DFT results

DFT (LDA) predicts that K2NaNbSe4 [I-42m] has an electron effective mass of 0.73 m_e.

optPBE-vdW predicts that ScGe2SbSe5 [Cm] has a volume of 26.1 Å³/atom.

Measurements on InBiS3 (Pnma) find a band gap of 1.3 eV (film, 500 nm, optical absorption). HSE06+D3(BJ) predicts that InBiS3 [Cmc21] has a theoretical smallest direct gap of 2.363 eV and a hole mass (harmonic mean over directions) of 0.641 m_e.

r²SCAN+D3(BJ)-ATM gives Nb2Ta3V [R-3m] a density of states within about 0.4 eV of the Fermi level of 1.144 states/eV per atom and an energy of mixing from NbV2 and NbTa2 in the Fd-3m structure of 1.046 meV/atom.